With PET-OMat-S (machine-learned potential), we obtain for wurtzite SiC (+0.75% biaxial strain in the (0001) plane) a mean atomic volume of 10.6 A^3/atom. Experimentally, unstrained SiC (P63mc) has a volume of 10.34 Å³/atom (diffraction). With r²SCAN, we obtain for potassium tantalum niobium oxide (K2TaNbO6) in P4/mmm, no. 123 a ΔEf of -2.85 eV atom⁻¹. With rVV10, we obtain for iron iodide (FeI2) in C2/m, no. 12 a DOS near EF (about ±0.4 eV) of 0.918 states/eV per atom and a highest spin magnetic moment among all atomic sites of 3.337 μB. When FeI2 (CdI2 type, P-3m1) is measured, the ordered moment is 3.7 μB (for Fe). With PBEsol, we obtain for cesium rubidium bromide (Cs5RbBr6) in P-3m1, no. 164 (on the lattice of Cs5RbCl6) a ⟨dNN⟩ of 3.408 Å and an average nearest-neighbor distance at the 6-coordinate Br site of 3.420 Å. Calculations on ordered In0.5Ga0.5S in P-6m2, no. 187 with r2SCAN+D3(BJ) yield a unit-cell edge length a of 3.717 Å, a cell parameter along the c axis of 15.95 Å, a density ρ of 4.327 g/cm³ and a ⟨dNN⟩ of 2.427 Å. With PBE, we obtain for D022-TiGa3 in I4/mmm a DOS near EF (about ±0.2 eV) of 0.374 states/eV per atom and an average electron speed at the Fermi level of 5.404 10⁵ m/s. Calculations on LiH in Fm-3m (+2% biaxial strain in the (001) plane, other dimensions held) with PBEsol yield a softest optical mode frequency at q = 0 (negative if unstable) of 546.7 cm^-1, a mean electronic dielectric constant ε∞ of 4.614, an orientationally averaged refractive index in the long-wavelength limit of 2.148 and an extraordinary minus ordinary refractive index of -0.040. Experiment gives unstrained LiH (Fm-3m) an electronic permittivity of 3.6 (low temperature) and a refractive index of 1.9847 (at 589.2 nm, 298 K, prism refraction). Calculations on a 2D form of hafnium tin selenide (HfSnSe4) with HSE06 (remark: doubtful: the gap is so narrow that the bands may be crossed or inverted) yield a calculated min. direct gap of 1.032 eV. Calculations on ordered Mg0.5Zn0.5O in Pm, no. 6 (+2% biaxial strain in the (010) plane) with PBE yield a hole effective mass (harmonic mean over directions) of 0.904 m0, a strain energy of 5.198 meV/atom and a mean in-plane stress σ∥ (positive = tensile) of 3.389 GPa. Calculations on a 2D form of ordered PtS0.5Se1.5 with r²SCAN (remark: doubtful) yield a hole effective mass (harmonic mean over directions) of 2.546 m0. With PBEsol, we obtain for Li2GeWTe6 in R3, no. 146 a calculated Eg of 0.00 eV. Calculations on strontium calcium tin oxide (SrCaSn2O6) in P4/mmm, no. 123 with PBE yield a density ρ of 5.600 g/cm³, a ⟨dNN⟩ of 2.208 Å, a unit-cell edge length a of 4.089 Å, a cell parameter along the c axis of 8.177 Å and an average nearest-neighbor distance at the 6-coordinate Sn site of 2.045 Å. Calculations on Ga3Al2As2Sb3 in Cm with PBEsol yield a ΔEf of -0.20 eV atom⁻¹. With MS2, we obtain for PbZrO3 in I4/m (on the lattice of PbTiO3) an average electron effective mass of 0.33 m0. With MACE-MPA-0 (machine-learned potential), we obtain for HfPd2Te4Se2 in P3m1 (remark: doubtful: it includes the strain energy of another functional's geometry) a ΔEf of -0.46 eV atom⁻¹. With PBEsol, we obtain for ordered Sn0.5Ge0.5 in P63mc, no. 186 a density ρ of 5.567 g/cm³, a ⟨dNN⟩ of 2.643 Å, a unit-cell edge length a of 4.311 Å, a cell parameter along the c axis of 7.092 Å and a shortest interatomic distance involving Sn of 2.643 Å. Calculations on Al3PAs2 in Imm2 with GFN1-xTB (tight binding) (remark: without LO-TO splitting) yield an ω_max(Γ) of 404 cm^-1. Calculations on Cu2Ag5In3 intermetallic in Pm, no. 6 (at 1.5 GPa) with WC yield a DOS near EF (about ±0.2 eV) of 0.306 states/eV per atom. Calculations on TiCoGa5 intermetallic in P4/mmm, no. 123 with LDA yield a DOS near EF (about ±0.2 eV) of 0.427 states/eV per atom. Calculations on 2H-ZnSe with LDA (VWN) (remark: doubtful: it includes the strain energy of another functional's geometry) yield an energy relative to zinc blende of 4.81 meV/atom. Calculations on hafnium zirconium niobium oxide (Hf2ZrNbO8) in Amm2, no. 38 (-0.75% uniaxial strain along [100]) with PET-OMat-S (machine-learned potential) yield a mean atomic volume of 11.2 A^3/atom. Calculations on MgAg2SiTe4 in I-4 with LDA (remark: doubtful: it includes the strain energy of another functional's geometry) yield a ΔEf of -0.21 eV atom⁻¹. Calculations on ordered Sn0.25Si0.75 in Fmm2, no. 42 (+3% uniaxial strain along [001], other dimensions held) with LDA yield a softest optical mode frequency at q = 0 (negative if unstable) of 104.9 cm^-1. With HSE06, we obtain for a 2D form of molybdenum sulfide (MoS2) (on the lattice of MoSe2) a valence band maximum below the vacuum level of 6.16 eV. Calculations on Ti2La2O7 pyrochlore with HSEsol yield a calculated Eg of 4.37 eV. Measurements on Ti2La2O7 (monoclinic perovskite, P21) find a band gap of 3.8 eV. With PBEsol, we obtain for pyrite-type RuS2 in Pa-3, no. 205 (at 9 GPa) (remark: without LO-TO splitting) an ω_max(Γ) of 466 cm^-1. With PBEsol, we obtain for HfWTi2O8 in Pmmm (+0.8% biaxial strain in the (001) plane) (remark: doubtful) a net magnetization of 0.08 μB/atom. Calculations on indium gallium aluminum nitride (InGaAlN3) in P3m1, no. 156 with PBEsol+D3 yield a calculated min. direct gap of 0.745 eV. Calculations on ruthenium iron nickel silicide (Ru2FeNiSi8) in R3m, no. 160 with PBE yield a density ρ of 5.301 g/cm³, a ⟨dNN⟩ of 2.361 Å, a unit-cell edge length a of 3.830 Å, a cell parameter along the c axis of 40.06 Å and an average nearest-neighbor distance at the 8-coordinate Fe site of 2.325 Å. Calculations on Zr2Au2Cs2PN3 in Fmm2, no. 42 with HSE06@PBE yield a calculated Eg of 1.24 eV. Calculations on AlB3N4 in P-43m, no. 215 with GW (G0W0@PBE) yield a calculated Eg of 5.12 eV. With MACE-MPA-0 (machine-learned potential), we obtain for V8CN in P4/mmm, no. 123 (remark: without LO-TO splitting) an ω_max(Γ) of 647 cm^-1.